Calculated properties

Calculations on rhombohedral sodium indium fluoride (NaInF2) (space group R-3m, No. 166) with optB88-vdW yield a V/N of 15.9 Å3/atom.

With DFT (r2SCAN), we obtain for AlB2-type NbB2 (space group P6/mmm) a V/N of 9.2 Å3/atom.

With DFT (PBEsol), we obtain for B1 ScAs (at a pressure of 15 GPa) a V/N of 17.5 Å3/atom. In the lab, ScAs (Fm-3m) at ambient pressure shows a volume of 20.39 Å³/atom (diffraction).

With DFT (PBEsol), we obtain for cubic Ag2O (at a pressure of 12 GPa) a V/N of 15.6 Å3/atom. In the lab, Ag2O (Pn-3m) at ambient pressure shows a volume of 17.50 Å³/atom (diffraction).

With DFT (LDA), we obtain for indium arsenide (InAs) a V/N of 27.3 Å3/atom. In experiments on it, the volume is 27.79 Å³/atom (diffraction).

With EAM (force field), we obtain for trigonal Pt-Al compound Pt2Al3 (space group P-3m1, No. 164) a V/N of 16.4 Å3/atom.

Calculations on lithium fluoride (LiF) (+0.5% biaxial strain parallel to (111)) with PET-OMat-S (machine-learned potential) yield a V/N of 8.4 Å3/atom. Measurements on unstrained LiF (Fm-3m) find a volume of 8.17 Å³/atom (diffraction).

With DFT (PBEsol), we obtain for antifluorite K2S (at a pressure of 6 GPa) a V/N of 26.9 Å3/atom. Experimentally, K2S (Fm-3m) at ambient pressure has a volume of 33.65 Å³/atom (diffraction).